First-principles data

K2LaNb5O15 (space group P4/mbm) | r2SCAN | lattice constant a: 12.62 Å | lattice constant c: 3.919 Å | density: 4.900 g/cm³ | mean distance to the nearest neighbour: 2.053 Å | shortest distance from O to its first shell of neighbours: 1.894 Å | longest distance from O to its first shell of neighbours: 2.075 Å
elemental sulfur (S) (space group Cmcm), at 4.5 GPa | HSE06+D3 | lattice constant a: 8.964 Å | lattice constant b: 4.829 Å | lattice constant c: 3.726 Å | density: 2.640 g/cm³ | mean distance to the nearest neighbour: 1.854 Å | shortest distance from S to its first shell of neighbours: 1.854 Å; vs experimental value: S (rhombic α, Fddd) at ambient pressure: density 2.07 g/cm³ (293 K)
indium(II) sulfide (InS) (space group Pnnm), +1% uniaxial strain parallel to [001] | HSE06 | lattice constant a: 4.866 Å | lattice constant b: 10.56 Å | lattice constant c: 3.994 Å | density: 4.756 g/cm³ | mean distance to the nearest neighbour: 2.515 Å | shortest distance from In to its first shell of neighbours: 2.515 Å; vs experimental value: InS (Pnnm): a = 4.443, b = 10.642, c = 3.94 Å (diffraction, on the paper's own axes); unstrained InS (orthorhombic, Pnnm): density 5.2 g/cm³ (298 K)
ilmenite-type calcium metastannate | r2SCAN | lattice constant a: 5.515 Å | lattice constant c: 15.34 Å | density: 5.099 g/cm³ | mean distance to the nearest neighbour: 2.107 Å; vs experimental value: a = 5.487, c = 15.287 Å (diffraction); CaSnO3 (perovskite type, Pnma): density 5.572 g/cm³ (X-ray cell volume)